Compound, Symmetry, System, Functional, Remark, Result, lab value
ordered Sc₀.₅In₀.₅N, "R3̄m, #166", +2% biaxial strain in the (0001) plane, GW (G0W0 from PBE), -, computed smallest direct gap 2.602 eV, -
GaSbSe₃, -, two-dimensional crystal, HSEsol, -, computed band gap 0.89 eV, -
inverse perovskite Ba₃PbO, -, -0.8% biaxial strain in the (001) plane, B3LYP, -, computed band gap 0.54 eV, -
HfNbC₂, "P4/mmm, #123", -, WC, -, density of states within about 0.2 eV of the Fermi level 0.298 states/eV per atom; mean Fermi velocity 7.073 10⁵ m/s, -
MoCrS₄, "P6̄m2, #187", +2.4% biaxial strain in the (0001) plane, PBE+D3(BJ), -, strain normal to the (0001) plane -0.911 %, -
Os2BSb, P21, -, LDA, -, computed band gap 0.00 eV, -
Tl₃AsSe₃, "R3m, #160", on the lattice of Tl3AsS3, HSE, -, computed band gap 0.85 eV, unstrained Tl3AsSe3 (R3m): band gap 1.3 eV
Rb₂NaAgTi₂O₆, "C2, #5", +4.5% shear strain between [001] and [010], r²SCAN, -, computed smallest direct gap 2.863 eV, -
Mg6S3SeTe2, Pmm2, -, GGA-PBEsol, doubtful, hole mass (harmonic mean over directions) 0.687 m_e, -
ilmenite-type LiAsO₃, "R3̄, #148", +1.6% biaxial strain in the (0001) plane, PET-OMAD-S (machine-learned potential), -, "energy relative to the unstrained cell 5.885 meV/atom; mean in-plane stress, positive in tension 5.914 GPa", -
CaTiCd₄Sb₄, "P2/m, #10", -1.2% uniaxial strain along [010], GGA-PBEsol, -, "density of states within about 0.2 eV of the Fermi level 0.420 states/eV per atom; spin polarisation near the Fermi level 76.22 %; largest spin moment on one atom 1.282 μB; energy relative to the unstrained cell 0.554 meV/atom; uniaxial stress, positive in tension -0.512 GPa", -
MnFe₂Si, "Fm3̄m, #225", -, GGA-PBE, -, volume 11.0 Å³ per atom, volume 10.92 Å³/atom (diffraction)
InAl₂P₃, "Pmm2, #25", +2% uniaxial strain along [010], r²SCAN, -, "energy relative to the unstrained cell 3.291 meV/atom; uniaxial stress, positive in tension 2.364 GPa", -
InGaAsSb, Pmm2, -, LDA, -, lowest optical phonon at the zone centre (negative if imaginary) 47.24 cm⁻¹, -
molysite (FeCl3), R-3, -, LDA, -, computed band gap 0.50 eV, -
ordered Mg₀.₅Cd₀.₅SnO₃, "R3, #146", -, SevenNet-l3i5+D3(BJ) (machine-learned potential), -, shear modulus (Hill average) 58.21 GPa; Young's modulus (Hill average) 153.3 GPa; elastic constant C11 261.9 GPa; elastic constant C12 128.7 GPa; elastic constant C13 82.09 GPa; elastic constant C33 181.5 GPa, -